Simulation summary

Crystal  Space group  System  Method  Remark  Result  measured
bcc Hg  -  (001) face, 5.7 Å film  DFT-PBE  -  mean NN distance 3.508 Å; z_max − z_min of the slab's atomic positions 4.429 Å; minimum interatomic distance 3.508 Å  -
Pb3Ge2Si  P3m1, no. 156  (11-20) face, 6.8 Å film  DFT-PBE  -  γ_surf 0.41 J/m^2  -
Hf2CN  P4/mmm  -  PET-OMAD-S (machine-learned potential)  -  maximum zone-centre vibrational frequency of the computational cell 589.1 cm-1; ΔE_mix vs. Fm-3m HfC and Fm-3m HfN -77.67 meV per atom  -
Fe6Ni2As3P  Pm  -  DFT-PBEsol  -  net spin moment 0.66 Bohr magnetons per atom  -
CuAu-type CuGaSe2  -  Si substituting for Ga, 1 in 8  PET-OMAD-S (machine-learned potential)  -  substitution energy 1.25 eV  -
KBiS2  R-3m, no. 166  (11-20) face, 6.1 Å film  HSE06@PBE  -  ionization energy 4.60 eV  -
Cs2LiSbI6  Amm2, no. 38  -  PET-OMat-S (machine-learned potential)  -  maximum zone-centre vibrational frequency of the computational cell 159.7 cm-1  -
BiVO4  P4/nbm, no. 125  -  r2SCAN+rVV10  -  volume 12.5 Å³/atom  BiVO4 (Pbcn): volume = 13.51 Å³/atom (diffraction)
In4GaAs2Sb3  Cm, no. 8  -  DFT-r2SCAN  -  minimum interatomic distance 2.484 Å  -
Fe  Fd-3m, no. 227  (001) face, 4.4 Å film  MEAM (force field)  -  γ_surf 2.37 J/m^2  Fe (Im-3m): mean surface energy = 2 J/m²
WGeSi  I4mm, no. 107  -  DFT-PBE  doubtful: it includes the strain energy of another functional's geometry  formation energy from the elements -0.09 eV/atom  -
Ti3W3Al2C4  P-3m1, no. 164  -  PW91  doubtful: it includes the strain energy of another functional's geometry  formation energy from the elements -0.53 eV/atom  -
BiAsN2F2  C2/c, no. 15  two-dimensional structure, 2 layers  PBE+D3(BJ)  -  mean NN distance 1.832 Å; z_max − z_min of the atomic positions 10.87 Å; mean interlayer d-spacing 6.152 Å  -
ScInGa2O6  R3, no. 146  -  MS2  doubtful: it includes the strain energy of another functional's geometry  ΔE_mix vs. R3 ScIn3O6 and R3 ScGa3O6 7.231 meV per atom  -
W2SeTe3  P3m1, no. 156  Bi substituting for Te (site 3 of 3), 1 in 12  DFT-PBE  doubtful: it includes the strain energy of another functional's geometry  substitution energy 1.46 eV  -
MnCoF4  Cmmm, no. 65  (100) face, 10.1 Å film  r2SCANh  not the ground state  CBM depth below vacuum 4.16 eV  -
CsPbCl3  Pnma  -  r2SCAN0  -  theoretical VBM–CBM gap 5.20 eV  -
MnZn  Pm-3m, no. 221  (110) face, 10.4 Å film  DFT (LDA)  -  net spin moment 1.49 Bohr magnetons per atom  -
Ge3Sn  P2_1/m, no. 11  (010) face, 6.2 Å film, hydrogen-capped  DFT-PBEsol  -  ionization energy 4.97 eV  -
NbWS3Se  P1  P substituting for Se (next to 2 Nb and 1 W), 1 in 4  r2SCAN+D3(BJ)  -  unit cell dimension a 3.285 Å; b 5.692 Å; lattice parameter c 12.78 Å; average distance from the impurity site to the 3 nearest atoms 2.434 Å; atomic volume change ΔΩ/Ω_0 -0.554 %  -
SiGeO4  P2_1, no. 4  -  HSEsol  -  theoretical smallest direct gap 6.162 eV  -
TiGeSi  C2/c, no. 15  (001) face, 10.9 Å film  DFT-PBEsol  -  workfunction 4.03 eV  -
Cu2TlTe2  I4/mmm, no. 139  neutral Tl-on-Cu antisite, 25-atom cell  DFT-r2SCAN  -  avg. 1NN radial relaxation around the defect (+ outward, − inward) 0.196 Å; largest host-atom relaxation distance 0.281 Å  -
NbFeZn2  P4/mmm, no. 123  (110) face, 7.7 Å film  DFT-PBE  -  net spin moment 0.60 Bohr magnetons per atom  -